La3MnPd12 (P4/mmm) | r2SCAN meta-GGA | C11 170 GPa | C12 99.0 GPa | C13 105 GPa | C33 172 GPa | C44 51.1 GPa | C66 45.7 GPa
Zn3CrN4 (Pmn21) | r2SCAN shifted to the HSE06 gap | refractive index along the a axis at 589 nm 3.25 | index of refraction along b at a wavelength of 589 nm 3.27 | RI at 589 nm (along c) 3.39
Fe4Rh15Ir (P4/mmm) | r2SCAN meta-GGA | ΔH_f -0.09 eV/atom
K2SeBr6 (Fm-3m) | r2SCAN+rVV10 | E above hull 8 meV atom⁻¹ | cohesive energy of the solid 2.50 eV/atom | density ρ 3.81 g/cm^3
TiNi (P31m) | r2SCAN meta-GGA | magnetization 0.17 T | Fermi-level spin polarization 28 %
Y2PdAu3Ge4 (P-4m2) | r2SCAN meta-GGA | Im ε_inter at ħω = 3 eV 11 | Im ε_inter at ħω = 5 eV 8.1
Ta3Be2B4 (C2/m) | r2SCAN meta-GGA | lightness in the CIE L*a*b* color space 78 | a* -1 | b* 3 | CIE 1976 a,b chroma 3
LaMn2Al9 (P6/mmm) | r2SCAN meta-GGA | mean imaginary part of the interband dielectric function from 800 to 2500 nm 34
TiV3Mo4 (P4/mmm) | r2SCAN meta-GGA | principal component of the electric field gradient at the molybdenum site -1.58 ×10²¹ V/m² | asymmetry parameter of the electric field gradient at Mo 0.78 | absolute value of the nuclear quadrupole coupling constant of molybdenum 0.842 MHz | position of the highest-frequency peak in the molybdenum NQR spectrum 0.231 MHz
Gd7Pd3 (P6_3mc) | r2SCAN meta-GGA | atomic volume 27.7 Å^3/atom [experiment: volume = 27.07 Å³/atom (diffraction)]
Rb2Hg2PdCl8 (C2/m) | r2SCAN+rVV10 | Pugh's ductility index (B/G) 1.99 | compressional wave velocity 2.61 km/s | transverse sound velocity 1.43 km/s | mean sound velocity v_m 1.60 km/s | Debye temperature (Θ_D) 159 K | minimum lattice thermal conductivity 0.34 W/(m K)
ordered Y2Sn0.5Ge0.5Se (I-4m2) | HSE06 hybrid DFT | calculated band gap with SOC 0.00 eV
CsGeSb (P3m1) | r2SCAN+rVV10 | density-of-states mass of conduction electrons 0.75 m_e | conduction-band effective DOS at room temperature 1.6e+19 cm^-3 | CB1–CB2 separation 1.33 eV | hole effective mass 0.19 m_e | hole density-of-states effective mass 0.67 m_e | effective valence band density of states (300 K) 1.4e+19 cm^-3
Hf2PdPt (Amm2) | r2SCAN meta-GGA | bulk modulus 175 GPa
BaCa3Rh (P1) | r2SCAN meta-GGA | avg. Bader vol. (Ba) 40.1 Å³ | avg. Bader vol. (Ca) 28.4 Å³ | avg. Bader vol. (Rh) 63.5 Å³
La5PdSe8 (I-4) | r2SCAN+rVV10 | shortest Pd–Se distance 2.79 Å | shortest La–Se distance 2.97 Å